First-principles data

Crystal & Symmetry & Theory & Result & measured \\
\hline
CsCuZnS2 & Cmme, no. 67 & r2SCAN+rVV10 & mean Bader basin volume (Cs) 34.9 Å³; mean Bader basin volume (Cu) 17.0 Å³; mean Bader basin volume (Zn) 12.6 Å³; mean Bader basin volume (S) 27.8 Å³ & - \\
LaRhIrGa2 & P4/nmm, no. 129 & r2SCAN meta-GGA & elastic constant (C11) 185 GPa; elastic constant (C12) 105 GPa; elastic constant (C13) 114 GPa; elastic constant (C33) 191 GPa; elastic constant (C44) 31.4 GPa; elastic constant (C66) 32.8 GPa & - \\
MgV8O20 & Pm & r2SCAN+U+rVV10 & elastic constant (C46) -0.9 GPa & - \\
Pd5Ga2Ge & Pbam, no. 55 & r2SCAN meta-GGA & quadrupole coupling size (Ge) 37.8 MHz; highest NQR line (Ge) 6.26 MHz & - \\
EuIr2B2 & Fddd, no. 70 & r2SCAN meta-GGA & absorption of a small sphere in water (400 to 700 nm) 12 μm²/μm³; absorption of a small sphere in water (700 to 1350 nm) 7.8 μm²/μm³ & - \\
Eu2AtBr3 & P6_3mc, no. 186 & HSE06 hybrid DFT & computed band gap 3.09 eV & - \\
Ra2YbTaO6 & Fm-3m, no. 225 & HSE06 hybrid DFT & computed least direct gap 4.76 eV & - \\
Ti8FeCu3 & P4/mmm, no. 123 & r2SCAN meta-GGA & bulk modulus 139 GPa & - \\
Fe2RhSn & F-43m, no. 216 & r2SCAN meta-GGA & net moment 1.42 μB/atom & - \\
WFe5Al4 & P4/mmm & r2SCAN meta-GGA & electrons per atom (filled shells, W 5d) 5.0; band centre from the Fermi level (filled shells, W 5d) -2.64 eV; electrons per atom (filled shells, Fe 3d) 6.9; band centre from the Fermi level (filled shells, Fe 3d) -2.31 eV; electrons per atom (filled shells, Al 3p) 2.4; band centre from the Fermi level (filled shells, Al 3p) -4.00 eV & - \\
Sr2La2Cr3MoO12 & C2/m, no. 12 & HSE06 hybrid DFT & sizes of the largest moments within atomic spheres (Cr) 2.40 μB; sizes of the largest moments within atomic spheres (Mo) 0.47 μB & - \\
CsCuFeF6 & P1, no. 1 & r2SCAN+U & energy of formation -2.52 eV/atom & - \\
Hf5In2C3 & R-3m, no. 166 & r2SCAN meta-GGA & states at the Fermi level per eV per atom of its element (Hf 5d) 0.33; states at the Fermi level per eV per atom of its element (In 5s) 0.029; states at the Fermi level per eV per atom of its element (In 5p) 0.12; states at the Fermi level per eV per atom of its element (C 2p) 0.036 & - \\
Rb2PuHCl6 & P-1, no. 2 & r2SCAN+rVV10 & sizes of spin moments (with spin-orbit coupling, Pu) 4.53 μB; net spin moment (with spin-orbit coupling) 4.85 μB per formula unit & - \\
Rb2PdVS4 & Fddd, no. 70 & r2SCAN+rVV10 & mean Bader basin volume (Rb) 27.8 Å³; mean Bader basin volume (Pd) 20.4 Å³; mean Bader basin volume (V) 9.7 Å³; mean Bader basin volume (S) 30.9 Å³ & - \\
K2FeCl2F2 & C2/m, no. 12 & r2SCAN+U & electron density of states mass 0.85 m_e; effective density of conduction states at 300 K 2e+19 per cm³; distance to the next conduction band of its spin 0.12 eV; distance to the conduction bottom of the other spin 0.37 eV; hole mass 27 m_e; hole density of states mass 20 m_e & - \\
Zr12Co5Bi & Immm, no. 71 & r2SCAN meta-GGA & energy of formation -0.18 eV/atom & - \\
LaMgCu & P-62m & r2SCAN meta-GGA & reflectance (450 nm) 55 %; reflectance (550 nm) 63 %; reflectance (633 nm) 64 %; reflectance (650 nm) 66 % & - \\
CaMg30NiO32 & P4/mmm, no. 123 & r2SCAN+U & nearest neighbours (Mg–O) 2.01 Å; nearest neighbours (Ni–O) 2.02 Å; nearest neighbours (Ca–O) 2.21 Å & - \\
NaAgMnBr4 & Imma, no. 74 & r2SCAN+U+rVV10 & distance to the next valence band of its spin 0.00 eV & - \\
La2NiGe2 & C2/m & r2SCAN meta-GGA & resistivity times mean free path along worst axis 110 ×10⁻¹⁶ Ω m² & - \\
RbNiI3 & P6_3/mmc, no. 194 & r2SCAN+U+rVV10 & mean Bader charge (Rb) 0.86 e; mean Bader charge (Ni) 0.81 e; mean Bader charge (I) -0.56 e & - \\
Ag2PtI6 & P-31m & r2SCAN+rVV10 & energy of formation -0.20 eV/atom & - \\
SrTiO3 & P2_1/m, no. 11 & r2SCAN meta-GGA & shear modulus 33.8 GPa; Young's modulus 88.4 GPa; Poisson ratio 0.31; density 3.73 g/cm³; hydrostatic bulk modulus 69.3 GPa; universal anisotropy index 1.9 & SrTiO3 (Pm-3m): shear modulus 116.8 GPa, Young's modulus 285 GPa, Poisson's ratio 0.24; SrTiO3 (cubic perovskite, Pm-3m): bulk modulus 174 GPa (adiabatic); SrTiO3 (tausonite, cubic perovskite, Pm-3m): density 5.12 g/cm³ \\